Computed values

Task: estimate the DFT (PBE) result for a hafnium atom occupying a titanium lattice site (Hf_Ti) in B27 TiSi (dopant: Hf, 25%).
Answer: DOS near EF (about ±0.4 eV) 0.401 states/eV per atom

Q: What does DFT (PBE) give for the (001) face of tetragonal Sc₂AlN₃ [#139] (t_film = 6.5 Å)?
A: The IP is 3.03 eV.

Task: estimate the PET-OMat-S (machine-learned potential) result for YNiSb [F-43m].
Answer: mean atomic volume 21.4 Å^3/atom
In experiments on it, the volume is 20.96 Å³/atom (diffraction).

Q: What does DFT (PBEsol) give for monoclinic PbGeSi₄C₄Sn₂ [#8] (remark: doubtful: the cell and its end members may not have kept one structure)?
A: The mixing energy relative to GeSi₂C₂Sn and PbSi₂C₂Sn in the Cm structure is 7.110 meV per atom.

Task: estimate the PBE0@PBE result for a sheet of InGaS2 [R3m] (1 layer) (remark: doubtful).
Answer: IP 7.09 eV

Task: estimate the DFT-LDA result for a 2D sheet of β-InSe [#194] (1-layer).
Answer: IP 6.11 eV

Task: estimate the DFT-LDA result for a 2D sheet of monoclinic CdZnCl₄ [#12] (2 layers thick).
Answer: calculated bandgap 3.59 eV

Q: What does r2SCAN+rVV10 give for Bi substituting for Ge (site 2 of 2) in Ge5SiN8 [I-4] (20% Bi) (remark: doubtful: the moment doesn't fit the electron count, so bands are partly filled on this k-mesh)?
A: The net μ_spin per cell is 0.758 Bohr magnetons and the maximum spin magnetic moment on a single atom is 0.125 Bohr magnetons.

Task: estimate the DFT (PBE) result for the (11-20) face of rhombohedral MgZnSe₂ [#160] (t_film = 12.4 Å).
Answer: specific surface energy 0.36 J/m²

Task: estimate the PW91 result for the (001) face of bcc Au (t_film = 14.9 Å).
Answer: DOS near EF (about ±0.2 eV) 0.290 states/eV per atom

Task: estimate the r2SCAN meta-GGA result for a 2D sheet of trigonal Sn₄TeS₃Se₄ [#156] (1-layer).
Answer: electron affinity χ 5.25 eV

Q: What does r2SCAN+rVV10 give for triclinic YTaBr₇Cl [#1] (remark: doubtful: it includes the strain energy of another functional's geometry)?
A: The mixing energy relative to YTaCl₈ and YTaBr₈ in the P2 structure is 0.009 meV per atom.

Q: What does DFT-LDA give for the (100) face of orthorhombic IrPtSi₂ [#31] (t_film = 3.5 Å)?
A: The DOS near EF (about ±0.4 eV) is 0.606 states/eV per atom.

Q: What does MACE-MPA-0 (machine-learned potential) give for hexagonal LiZn₃ [#194]?
A: The E_f is -0.17 eV per atom.

Q: What does r2SCAN meta-GGA give for the (11-20) face of rhombohedral HfZrSe₄ [#166] (t_film = 7.4 Å)?
A: The average nearest-neighbor distance is 2.640 Å, the vertical distance between the film's topmost and bottommost nuclei is 5.339 Å and the shortest interatomic distance is 2.618 Å.

Task: estimate the DFT (PBEsol) result for a manganese atom occupying a cobalt lattice site (Mn_Co) (site 1 of 5) in orthorhombic Fe₃Co₅Pt₈ [#38] (dopant: Mn, 20%).
Answer: a 2.678 Å, lattice constant b 5.362 Å, cell length c 29.59 Å, average distance from the impurity site to the 12 nearest atoms 2.673 Å and change in average atomic volume 1.125 %

Q: What does vdW-DF2 give for cubic Mn₆Ni₁₆Ge₇ [#225] (remark: doubtful: the average over energy may be far from the value at the Fermi level itself, and can even change the other way)?
A: The spin polarization near EF is -14.34 %.

Q: What does DFT (PBEsol) give for a vanadium atom occupying a zirconium lattice site in hexagonal ZrTaN₂ [#187] (substituted fraction x = 1/9)?
A: The DOS near EF (about ±0.4 eV) is 0.349 states/eV per atom.

Task: estimate the vdW-DF-cx result for the (100) surface of La2Si3N4O3 [P-421m] (7.8 Å film).
Answer: electron affinity χ 2.03 eV

Task: estimate the DFT (PBEsol) result for the (10-10) surface of AuCu3Sn4 [P-3m1] (7.2 Å film).
Answer: average nearest-neighbor distance 2.566 Å, vertical distance between the film's topmost and bottommost nuclei 5.718 Å and shortest interatomic distance 2.461 Å

Q: What does DFT (PBEsol) give for the (100) surface of Au2SnTe3 [Imm2] (4.6 Å film)?
A: The DOS near EF (about ±0.2 eV) is 0.319 states/eV per atom.

Task: estimate the rigid-ion Morse (force field) result for α-PbO2-type GeO₂.
Answer: mean atomic volume 9.3 Å^3/atom
In experiments on GeO2 (P42/mnm), the volume is 9.23 Å³/atom (diffraction).

Q: What does DFT-LDA give for a sheet of 1T-HfSe2 [P-3m1] (1 layer)?
A: The cleavage energy Ecl is 0.23 J/m².

Task: estimate the DFT (PBE) result for rammelsbergite (NiAs2) [Pnnm].
Answer: DOS near EF (about ±0.4 eV) 0.339 states/eV per atom

Task: estimate the DFT (PBE) result for monoclinic InGaAlP₃ [#8] (remark: without LO-TO splitting).
Answer: maximum zone-center phonon frequency (no LO-TO splitting) 412 1/cm

Task: estimate the DFT (PBE) result for the (110) face of tetragonal Mg₃ZnO₄ [#123] (t_film = 6.3 Å).
Answer: calculated Eg^dir 2.967 eV

Q: What does DFT (PBE) give for the (010) face of monoclinic GaAlSb₂ [#8] (t_film = 8.2 Å)?
A: The specific surface energy is 0.37 J/m².

Q: What does DFT (PBEsol) give for a neutral germanium-on-magnesium antisite defect (Ge_Mg) (site 1 of 2) in rhombohedral Mg₂SnGeO₆ [#146] (40-atom supercell, referenced to the pure elements)?
A: The E_f is 4.81 eV.

Task: estimate the PET-MAD-S 1.6 (machine-learned potential) result for chalcopyrite CdSnP2 [I-42d].
Answer: bulk modulus B 61 GPa

Task: estimate the rev-vdW-DF2 result for monoclinic AlGa₂Nb₃N₈ [#6] (remark: doubtful).
Answer: directional harmonic mean hole mass ⟨1/mh*⟩⁻¹ 1.481 mₑ

Q: What does MACE-MPA-0 (machine-learned potential) give for a neutral vacant nitrogen site (Va_N) (site 1 of 2) in β-Si₃N₄ (28-atom cell, Si-rich growth conditions)?
A: The E_f is 2.75 eV.

Q: What does r2SCAN meta-GGA give for a tungsten atom occupying a scandium lattice site (W_Sc) (site 2 of 5) in trigonal ScZr [#156] (dopant: W, 5%)?
A: The DOS near EF (about ±0.4 eV) is 1.226 states/eV per atom.